DFT results

Formula	Symmetry	System	Theory	Remark	Result	observed
Mo2RuRh3Si2	I4mm	-	DFT (r2SCAN)	-	unit-cell edge length a 3.946 Å; cell length c 13.85 Å; density ρ 10.13 g/cc; mean NN distance 2.534 Å; distance from ruthenium to the closest atom in its first coordination shell 2.449 Å; largest Ru–ligand distance in the first coordination shell 2.449 Å	-
Mg2STe	P3m1	at 1 GPa	DFT (r2SCAN)	-	unit-cell edge length a 4.257 Å; cell length c 6.924 Å; density ρ 3.183 g/cc; mean NN distance 2.521 Å; distance from sulfur to the closest atom in its first coordination shell 2.428 Å; largest S–ligand distance in the first coordination shell 2.528 Å	-
ordered Mg0.4Hg0.2Zn0.4Te	R3m	at a pressure of 0.5 GPa	hybrid DFT (HSE06)	-	unit-cell edge length a 4.474 Å; cell length c 54.99 Å; density ρ 5.320 g/cc; mean NN distance 2.719 Å; distance from mercury to the closest atom in its first coordination shell 2.795 Å; largest Hg–ligand distance in the first coordination shell 2.809 Å	-
ThTlInF6	P-6	-1.5% biaxial strain in the (0001) plane	DFT (r2SCAN)	-	unit-cell edge length a 6.751 Å; cell length c 3.875 Å; density ρ 7.222 g/cc; mean NN distance 2.427 Å; distance from indium to the closest atom in its first coordination shell 2.671 Å; largest In–ligand distance in the first coordination shell 2.991 Å	-
zinc-blende cadmium telluride	F-43m	at a pressure of 3 GPa	DFT (r2SCAN)	-	unit-cell edge length a 6.421 Å; density ρ 6.023 g/cc; mean NN distance 2.780 Å; distance from tellurium to the closest atom in its first coordination shell 2.780 Å; largest Te–ligand distance in the first coordination shell 2.780 Å; ΔV/V0 -6.157 %	CdTe (F-43m) at ambient pressure: a = 6.481 Å, density 5.8 g/cm³ (approximate, rounded value)
coloradoite (mercury telluride)	-	-	DFT (r2SCAN)	-	unit-cell edge length a 6.578 Å; density ρ 7.658 g/cc; mean NN distance 2.848 Å; distance from tellurium to the closest atom in its first coordination shell 2.848 Å; largest Te–ligand distance in the first coordination shell 2.848 Å	a = 6.429 Å (sphalerite, 298 K), density 8.12 g/cm³ (zincblende, calculated from unit cell)
NiAs-type chromium(II) selenide	-	-	DFT (r2SCAN)	not the ground state	unit-cell edge length a 3.779 Å; cell length c 6.226 Å; density ρ 5.649 g/cc; mean NN distance 2.680 Å	a = 3.684, c = 6.019 Å (diffraction), density 6.1 g/cm³
orthorhombic silicon disulfide	-	-	r²SCAN+D3(BJ)	-	unit-cell edge length a 5.489 Å; b-axis length 9.575 Å; cell length c 5.512 Å; density ρ 2.114 g/cc; mean NN distance 2.128 Å; distance from silicon to the closest atom in its first coordination shell 2.128 Å	a = 5.564 Å (structure determination, on the paper's own axes), density 2020 kg/m³, or 2.02 g/cm³ (298 K)
LaYTl2Te3S	Pm	-	DFT (r2SCAN)	-	unit-cell edge length a 7.726 Å; b-axis length 4.436 Å; cell length c 8.486 Å; density ρ 6.255 g/cc; mean NN distance 3.061 Å; conventional unit cell angle β 106.3 degrees	-
MgTiN2	R-3m	(0001) plane strained biaxially by +1%	hybrid DFT (HSE06)	-	unit-cell edge length a 3.028 Å; cell length c 14.85 Å; density ρ 4.233 g/cc; mean NN distance 2.112 Å; distance from titanium to the closest atom in its first coordination shell 2.079 Å; largest Ti–ligand distance in the first coordination shell 2.079 Å	-
Li2CdGeSe2Te2	Fmm2	-	hybrid DFT (HSE06)	-	unit-cell edge length a 8.398 Å; b-axis length 8.720 Å; density ρ 4.587 g/cc; mean NN distance 2.514 Å; distance from cadmium to the closest atom in its first coordination shell 2.731 Å; largest Cd–ligand distance in the first coordination shell 2.825 Å	-
ordered CsGaBr2.5Cl0.5	P1	-	DFT (PBEsol)	doubtful	unit-cell edge length a 6.470 Å; mean nearest-neighbor distance dNN(Cl) 2.244 Å	-
Ga5AlP4Sb2	Pmm2	(001) plane strained biaxially by +0.75%	hybrid DFT (HSE06)	-	unit-cell edge length a 4.048 Å; b-axis length 12.16 Å; cell length c 5.652 Å; density ρ 4.434 g/cc; mean NN distance 2.430 Å; distance from gallium to the closest atom in its first coordination shell 2.370 Å	-
orthorhombic perovskite potassium niobate	-	(001) plane strained biaxially by +2.4%	DFT (r2SCAN)	-	unit-cell edge length a 4.061 Å; b-axis length 5.853 Å; cell length c 5.666 Å; density ρ 4.439 g/cc; mean NN distance 2.076 Å; distance from potassium to the closest atom in its first coordination shell 2.727 Å	KNbO3 (orthorhombic perovskite, Amm2): a = 3.973 Å (ceramic, 300 K, powder XRD, on the paper's own axes); unstrained KNbO3 (orthorhombic, Amm2): density 4.621 g/cm³ (single crystal)
arsenopyrite (iron arsenic sulfide)	-	at a pressure of 1.5 GPa	DFT (r2SCAN)	-	unit-cell edge length a 5.679 Å; b-axis length 5.626 Å; cell length c 5.698 Å; density ρ 6.399 g/cc; mean NN distance 2.236 Å; distance from iron to the closest atom in its first coordination shell 2.173 Å	FeAsS (P21/c): a = 5.761, b = 5.684, c = 5.767 Å (single crystal, 298 K, single-crystal X-ray diffraction, on the paper's own axes); FeAsS (arsenopyrite, P21/c) at ambient pressure: density 6.162 g/cm³ (X-ray density)
GaB2N2P	I-4m2	at a pressure of 3 GPa	DFT (r2SCAN)	-	unit-cell edge length a 2.976 Å; cell length c 12.89 Å; density ρ 4.374 g/cc; mean NN distance 1.774 Å; distance from nitrogen to the closest atom in its first coordination shell 1.707 Å; largest N–ligand distance in the first coordination shell 1.915 Å	-
ScZnAlO4	R3m	-	DFT (r2SCAN)	-	unit-cell edge length a 3.221 Å; cell length c 25.31 Å; density ρ 4.409 g/cc; mean NN distance 1.927 Å; distance from aluminum to the closest atom in its first coordination shell 1.860 Å; largest Al–ligand distance in the first coordination shell 1.881 Å	-
CaAuAs	P6_3mc	-	DFT (PBEsol)	-	unit-cell edge length a 4.390 Å; cell length c 7.779 Å; density ρ 7.981 g/cc; mean NN distance 2.734 Å	-
SrMg2As2	P-3m1	+1.5% strain applied along the [0001] axis	DFT (PBEsol)	-	unit-cell edge length a 4.387 Å; cell length c 7.453 Å; density ρ 3.825 g/cc; mean NN distance 2.770 Å; distance from arsenic to the closest atom in its first coordination shell 2.665 Å; largest As–ligand distance in the first coordination shell 2.740 Å	-
rhombohedral molybdenum disulfide	-	(0001) plane strained biaxially by -1.6%	rev-vdW-DF2	-	unit-cell edge length a 3.123 Å; cell length c 18.63 Å; density ρ 5.067 g/cc; mean NN distance 2.401 Å; distance from sulfur to the closest atom in its first coordination shell 2.401 Å; largest S–ligand distance in the first coordination shell 2.402 Å	unstrained MoS2 (3R, R3m): a = 3.16, c = 18.33 Å, density 5.0098 g/cm³ (single crystal)
ordered In0.5GaAl0.5O3	R-3	at a pressure of 5 GPa	DFT (r2SCAN)	-	unit-cell edge length a 5.129 Å; cell length c 13.47 Å; density ρ 6.126 g/cc; mean NN distance 1.912 Å; distance from oxygen to the closest atom in its first coordination shell 1.884 Å; largest O–ligand distance in the first coordination shell 2.174 Å	-
Ag3Al	I4/mmm	-	DFT (r2SCAN)	-	unit-cell edge length a 4.037 Å; cell length c 8.167 Å; density ρ 8.750 g/cc; mean NN distance 2.854 Å	Ag3Al (Mn type (cP20), P4332): density 8.7 g/cm³
CsAgAu2Se2	C2/m	-	DFT (r2SCAN)	-	unit-cell edge length a 10.17 Å; b-axis length 6.498 Å; cell length c 5.876 Å; density ρ 6.806 g/cc; mean NN distance 2.668 Å; conventional unit cell angle β 95.11 degrees	-
NbV2SiC4	P3m1	-	DFT (r2SCAN)	-	unit-cell edge length a 3.188 Å; cell length c 10.69 Å; density ρ 4.780 g/cc; mean NN distance 1.947 Å	-